trigonal ReS₃TeW [P3m1] | PBE+D3(BJ) | volume 19.1 Å³ per atom
monoclinic ordered Si₀.₅Sn₀.₅ [Cm], -1% uniaxial strain along [010] | GGA-PBEsol | volume 26.4 Å³ per atom
monoclinic ordered Ba₀.₅Ca₀.₅Sb₂ [Pm], -2% biaxial strain in the (100) plane | PET-OMAD-S (machine-learned potential) | volume 30.1 Å³ per atom
cubic perovskite CaNbO₃ | GGA-PBEsol | volume 12.6 Å³ per atom
wurtzite indium phosphide [P6₃mc] | GGA-PBEsol | volume 25.4 Å³ per atom [expt.: InP (F-43m): volume 25.41 Å³/atom (diffraction)]
trigonal selenium (Se) [P3₁21], +2% biaxial strain in the (0001) plane | LDA | volume 23.6 Å³ per atom [expt.: unstrained Se (P3221): volume 27.10 Å³/atom (diffraction)]
tetragonal AlCeO₄Sr [I4mm] | PET-OMat-S (machine-learned potential) | volume 12.7 Å³ per atom
MnAs [P63/mmc], started as P63/mmc | MACE-MPA-0 (machine-learned potential) | volume 16.5 Å³ per atom [expt.: MnAs (Pnma): volume 16.73 Å³/atom (diffraction)]